DFT results

hybrid DFT (HSE06) gives Eu2SiN2O2 (P-3m1) a net spin moment of 1.71 Bohr magnetons per atom. HISS gives Gd3Co2Zn (P4/mmm) a net spin moment of 4.03 Bohr magnetons per atom. vdW-DF2 gives Ba2LaCoO6 (Fm-3m) (under biaxial strain of -1% in the (001) plane) a net spin moment of 0.20 Bohr magnetons per atom. DFT-PBEsol gives In2CuMnS4 (Fmm2) a net spin moment of 0.52 Bohr magnetons per atom. DFT-PBEsol gives BaPr2Sc2O7 (I4/mmm) a net spin moment of 0.33 Bohr magnetons per atom. Experiment gives Ni (bcc, Im-3m) a saturation moment per atom of 0.52 μB (film, grown on GaAs(100), thickness up to 3.5 nm). DFT (LDA) gives bcc Ni a net spin moment of 0.00 Bohr magnetons per atom. hybrid DFT (HSE06) gives FePtO4 (Imm2) a net spin moment of 0.00 Bohr magnetons per atom. optB88-vdW+U gives TiMoWO9 (P4mm) a net spin moment of 0.00 Bohr magnetons per atom. DFT (r2SCAN) predicts that Ru3AgCo3 (R3m) (in the unit cell of Ru3CuCo3) has a net spin moment of 1.02 Bohr magnetons per atom. DFT (r2SCAN) gives FeCo4Pd (P3m1) a net spin moment of 1.74 Bohr magnetons per atom. optB86b-vdW predicts that C10H2CuF12O4 (P-1) has a net spin moment of 0.03 Bohr magnetons per atom. Measurements on unstrained Fe3Sn (P63/mmc) find a saturation moment per atom of 1.7 μB (single crystal, 2 K, SQUID magnetometry). AM05 gives Fe3Sn (P63/mmc) (uniaxial ε_[1-100] = +1%, ε_⊥ = 0) a net spin moment of 1.66 Bohr magnetons per atom. DFT (r2SCAN) gives Co3Pd5 (P4/mmm) (under biaxial strain of -3% in the (001) plane) a net spin moment of 0.95 Bohr magnetons per atom. PBEsol+SOC gives MnO (Cm) a net spin moment of 0.00 Bohr magnetons per atom. In experiments on unstrained MnGe (cubic B20 (FeSi type), P213), the saturation moment per atom is 1 μB (ceramic, high-field magnetisation). DFT-PBEsol predicts that B20 MnGe (+3% uniaxial strain parallel to [001]) has a net spin moment of 0.96 Bohr magnetons per atom. DFT (r2SCAN) gives Co2NiAg (P21/m) a net spin moment of 1.08 Bohr magnetons per atom. DFT (r2SCAN) predicts that Ti2FeAuCo2Al2 (P-4m2) (under biaxial strain of -1.5% in the (001) plane) has a net spin moment of 0.00 Bohr magnetons per atom. In experiments on Fe3Pt (Pm-3m), the saturation moment per atom is 2.24 μB (Cu3Au type, 0 K, ordered state). DFT-PBEsol gives L12-ordered Fe3Pt a net spin moment of 2.07 Bohr magnetons per atom. BEEF-vdW predicts that LaCo2Ga (P63/mmc) (in the unit cell of LaPd2Ga) has a net spin moment of 0.36 Bohr magnetons per atom. DFT (r2SCAN) predicts that CoAg2Al2 (R3m) (AFM stacking of FM (0001) layers) has a net spin moment of 0.00 Bohr magnetons per atom. DFT-PBEsol gives U2Mn3Si (P63/mmc) (remark: doubtful) a net spin moment of 0.38 Bohr magnetons per atom. EV93 gives CoPt2Cu2Al (Fmm2) a net spin moment of 0.25 Bohr magnetons per atom. OFR2 predicts that RbIrPO6 (P312) has a net spin moment of 0.14 Bohr magnetons per atom. DFT (r2SCAN) predicts that Mn2Pd3Ni (C2/m) has a net spin moment of 1.61 Bohr magnetons per atom.